Simulation summary

B3PW91 gives GaBPSb [P3m1] (biaxial ε<sub>∥</sub> = +3%, (0001) plane) a calculated minimum direct energy gap of 1.522 eV.

GW (G0W0@PBE) gives zinc blende boron nitride (biaxial ε<sub>∥</sub> = -3%, (001) plane) a calculated minimum direct energy gap of 11.07 eV. In the lab, BN (hexagonal (layered), P63/mmc) shows a smallest direct gap of 6.42 eV (film, 300 K, photocurrent excitation spectroscopy).

mBJ predicts that T2-MgAl<sub>2</sub>C<sub>2</sub> (+2% axial strain along [11-20] at fixed cross-section) has a calculated minimum direct energy gap of 3.522 eV.

DFT-PBEsol gives ceria (cerium dioxide) [Fm-3m] (+2% biaxial (001) strain at constant perpendicular cell length) a calculated minimum direct energy gap of 1.904 eV. When unstrained CeO2 (cubic fluorite, Fm-3m) is measured, the smallest direct gap is 3.27 eV (powder, UV-vis absorption).

HSE06@PBE predicts that B4 zinc(II) oxide (+3.6% biaxial (0001) strain at constant perpendicular cell length) has a calculated minimum direct energy gap of 2.436 eV. In the lab, unstrained ZnO (P63mc) shows a band gap of 3.34 eV.

HSE06@PBE predicts that α-quartz SiO2 [P3121] (+2.4% biaxial strain in the (0001) plane) has a calculated minimum direct energy gap of 7.855 eV. As measured, unstrained SiO2 (P42/mnm) has an optical gap of 8.75 eV (single crystal, 290 K, optical absorption threshold).

DFT-HSE06 gives ordered Ge<sub>0.25</sub>Si<sub>0.75</sub> [P-4m2] (biaxial ε<sub>∥</sub> = -2.4%, (001) plane) a calculated minimum direct energy gap of 1.591 eV.

DFT-r2SCAN predicts that wurtzite cadmium selenide has a calculated minimum direct energy gap of 1.087 eV. Experiment gives it a band gap of 1.74 eV (α, 298 K).

GW (G0W0@PBE) predicts that B<sub>2</sub>NP [P3m1] (+2.4% [1-100] uniaxial strain) has a calculated minimum direct energy gap of 1.578 eV.

HSE06@PBE gives alpha-NaFeO2-type potassium bismuth sulfide (keeping the TlBiS<sub>2</sub> lattice) a calculated minimum direct energy gap of 2.421 eV. In experiments on unstrained KBiS2 (alloy, Fm-3m), the band gap is 1.23 eV (diffuse reflectance).

GW (G0W0@PBE) gives CuAu-ordered GaAlN2 [P-4m2] a calculated minimum direct energy gap of 4.298 eV.

GW (G0W0@PBE) gives ScYAl<sub>2</sub>N<sub>4</sub> [P4mm] a calculated minimum direct energy gap of 1.194 eV.

DFT (LDA) gives SnSi<sub>5</sub> [I-4m2] a calculated minimum direct energy gap of 0.170 eV.

DFT-PBEsol gives perovskite KTO (-1.5% [001] uniaxial strain) a calculated minimum direct energy gap of 2.687 eV. In the lab, unstrained KTaO3 (Pm-3m) shows a smallest direct gap of 4.35 eV (single crystal, spectroscopic ellipsometry).

HSE06@PBE predicts that NaYSe<sub>2</sub> [R-3m] (-2.4% biaxial (0001) strain at constant perpendicular cell length) has a calculated minimum direct energy gap of 3.588 eV.

optB88-vdW gives AlBAs<sub>2</sub> [P-4m2] (+1% axial strain along [100] at fixed cross-section) a calculated minimum direct energy gap of 0.753 eV.

DFT-PBEsol gives zinc-blende InP [F-43m] (at 4 GPa) a calculated minimum direct energy gap of 0.834 eV. When InP (cubic (-43m), F-43m) at ambient pressure is measured, the band gap is 1.35 eV.

HSE03 gives half-Heusler LuNiSb [F-43m] a calculated minimum direct energy gap of 1.450 eV.

DFT-HSE06 predicts that ordered CdS<sub>0.5</sub>Se<sub>0.5</sub> [P3m1] has a calculated minimum direct energy gap of 1.772 eV.

DFT-PBE gives zinc-blende GaP [F-43m] (at 1 GPa) a calculated minimum direct energy gap of 1.978 eV. In experiments on GaP (zincblende, F-43m) at ambient pressure, the smallest direct gap is 2.78 eV (300 K).

PBEsol+SOC predicts that antifluorite rubidium selenide [Fm-3m] has a calculated minimum direct energy gap of 2.071 eV.

HSE06@PBE predicts that BAlP2 [P-4m2] has a calculated minimum direct energy gap of 1.464 eV.

HSE06@PBE gives cubic perovskite potassium magnesium trifluoride a calculated minimum direct energy gap of 9.833 eV.

rev-vdW-DF2 gives calcium acetylide-I a calculated minimum direct energy gap of 2.298 eV.

GW (G0W0@PBE) gives NaCl-type cesium fluoride (P = 4 GPa) a calculated minimum direct energy gap of 8.299 eV.

GW (G0W0@PBE) gives rock salt magnesia (+1.6% [001] uniaxial strain) a calculated minimum direct energy gap of 7.078 eV. In the lab, unstrained MgO (Fm-3m) shows a band gap of 7.8 eV.

GW (G0W0@PBE) predicts that ordered In<sub>0.5</sub>Al<sub>0.5</sub>N [P3m1] has a calculated minimum direct energy gap of 1.895 eV. In the lab, In0.5Al0.5N (alloy, wurtzite, P63mc) shows an optical gap of 2.56 eV (film, sputtered on sapphire, degenerate n-type 10^20-10^21 cm-3, Burstein-Moss shifted).

DFT-PBEsol predicts that diamond cubic Si [Fd-3m] (at 6 GPa) has a calculated minimum direct energy gap of 2.542 eV. When Si (Fd-3m) at ambient pressure is measured, the smallest direct gap is 3.5 eV (298 K, at zone centre).

DFT-r2SCAN gives ordered In<sub>0.25</sub>Sc<sub>0.25</sub>Al<sub>0.5</sub>N [R-3m] a calculated minimum direct energy gap of 2.857 eV.

DFT-HSE06 gives Mg2Si [Fm-3m] (+3% uniaxial strain along [001]) a calculated minimum direct energy gap of 2.403 eV. Experimentally, unstrained Mg2Si (Fm-3m) has a smallest direct gap of 2.17 eV (roughly, at 77 K, by reflectivity).

DFT-PBEsol predicts that HfSnO4 [I41/amd] has a calculated minimum direct energy gap of 2.488 eV.

WC predicts that SrHgO2 [R-3m] (+1.5% biaxial strain in the (0001) plane) has a calculated minimum direct energy gap of 2.930 eV.